First-principles data

According to DFT-r2SCAN, AgCuSb (space group F-43m) (-1.5% biaxial strain in the (001) plane) has a volume of 19.3 Å³ per atom.
According to PET-OMAD-S (machine-learned potential), ordered Hg<sub>0.8</sub>Zn<sub>0.2</sub>S<sub>0.6</sub>Se<sub>0.4</sub> (space group #160) has a volume of 25.4 Å³ per atom.
According to optPBE-vdW, Zn<sub>7</sub>V (space group #225) has a volume of 14.9 Å³ per atom.
According to rev-vdW-DF2, Li3Ti3Ir3SnSi2 (space group Imm2) has a volume of 14.0 Å³ per atom.
According to r2SCAN+D3(BJ), Hf2S2SeTe (space group P3m1) has a volume of 25.0 Å³ per atom.
According to DFT-PBEsol, TiAl3-type Pd<sub>3</sub>Ta (+3.6% [100] uniaxial strain) has a volume of 15.1 Å³ per atom. Measurements on unstrained Pd3Ta (I4/mmm) find a volume of 15.01 Å³/atom (diffraction).
At the MACE-MPA-0 (machine-learned potential) level, RbNa2H3 (space group Immm) shows a volume of 18.5 Å³ per atom.
According to CHGNet 0.3.0 (machine-learned potential), In4NP2As (space group R3m) (at 6 GPa) (remark: doubtful: it relaxed to a cell whose proportions differ from the given one's by over 8%) has a volume of 21.9 Å³ per atom.
According to DFT (LDA), CdHgS2 (space group Cm) has a volume of 24.6 Å³ per atom.
At the DFT (LDA) level, dimagnesium silicide (space group #225) (+2.4% [001] uniaxial strain) shows a volume of 21.1 Å³ per atom. In experiments on unstrained Mg2Si (Fm-3m), the volume is 21.34 Å³/atom (diffraction).
According to DFT (LDA), Zn<sub>3</sub>CaSeTe<sub>3</sub> (space group #160) (-0.8% (0001) biaxial strain) has a volume of 28.6 Å³ per atom.
At the DFT-HSE06 level, GaNiSrGe<sub>2</sub> (space group #107) shows a volume of 19.1 Å³ per atom.
According to HISS, C15 TaV2 (space group Fd-3m) (-0.8% biaxial strain in the (111) plane) has a volume of 14.6 Å³ per atom. Measurements on unstrained TaV2 (Fd-3m) find a volume of 15.29 Å³/atom (diffraction).
At the MS0 level, H<sub>4</sub>PbNCl<sub>3</sub> (space group #146) shows a volume of 19.5 Å³ per atom.
According to DFT-PBEsol, MgZn3Te4 (space group Pm) has a volume of 29.2 Å³ per atom.
At the DFT (LDA) level, ordered Mg<sub>0.5</sub>Zn<sub>0.5</sub>SiP<sub>2</sub> (space group #8) shows a volume of 19.4 Å³ per atom.